Simulation summary

According to r2SCAN meta-GGA, pyrite-type PdSe2 has a volume of 20.2 Å^3/atom. In experiments on PdSe2 (Pbca), the volume is 21.20 Å³/atom (diffraction).